| compound | symmetry | case | experiment | theory | remark | result |
|---|---|---|---|---|---|---|
| monoclinic In<sub>2</sub>Ga<sub>2</sub>P<sub>3</sub>As | Cm, #8 | - | - | PBEsol | without LO-TO splitting | highest phonon wavenumber at q = 0 (without LO–TO splitting) 351 1/cm |
| SrPbNb2O6 | P4/mmm | - | - | optB88-vdW | - | theoretical E<sub>g</sub> 0.00 eV |
| L11 PtCo | - | - | PtCo (P4/mmm): ordered moment = 1.7 μB (for Co, on a powder) | PBE | - | average DOS within approximately ±0.2 eV of the Fermi level 1.001 states/eV per atom; mean carrier speed at the Fermi energy 4.071 10⁵ m/s; spin polarisation in the vicinity of the Fermi level -63.89 %; largest local spin magnetic moment μ<sub>spin</sub> 1.893 Bohr magnetons |
| epsilon-Ag<sub>3</sub>Sn | Pmmn, #59 | +1.6% uniaxial strain along [001] | unstrained Ag3Sn (Pmmn): volume = 18.49 Å³/atom (diffraction) | PET-MAD-S 1.6 (machine-learned potential) | - | V/N 18.9 Å3/atom |
| monoclinic Rb<sub>4</sub>BaV<sub>5</sub>O<sub>15</sub> | C2/m, #12 | - | - | PBE+U | - | largest local spin magnetic moment μ<sub>spin</sub> 0.760 Bohr magnetons |
| CdGeSe2 | P4mm | on the lattice of CdSnSe2 | - | r²SCAN | - | average DOS within approximately ±0.2 eV of the Fermi level 0.170 states/eV per atom; mean carrier speed at the Fermi energy 4.250 10⁵ m/s |
| FeI2 | - | sheet | - | WC | - | average DOS within approximately ±0.2 eV of the Fermi level 1.032 states/eV per atom; spin polarisation in the vicinity of the Fermi level -99.86 %; mean 2D Young's modulus 36.56 N/m; largest local spin magnetic moment μ<sub>spin</sub> 3.484 Bohr magnetons |
| TiSiC2 | P-4m2 | - | - | LAK | - | theoretical E<sub>g</sub> 1.08 eV |
| KEuHfNbO6 | P4/nmm | - | - | r²SCAN | - | average DOS within approximately ±0.4 eV of the Fermi level 0.252 states/eV per atom; spin polarisation in the vicinity of the Fermi level 77.75 %; largest local spin magnetic moment μ<sub>spin</sub> 6.736 Bohr magnetons |
| MoO<sub>3</sub> (molybdenum(VI) oxide) | - | 2D sheet | - | HSE06@PBE | - | IP 9.61 eV |
| tetragonal Cs<sub>2</sub>AgGaCl<sub>6</sub> | P4/mmm, #123 | at 1 GPa | - | PBE | - | average DOS within approximately ±0.2 eV of the Fermi level 0.109 states/eV per atom |
| SnSSe | - | 2D sheet, +1.6% biaxial strain in its plane | - | HSE06 | doubtful | IP 7.02 eV |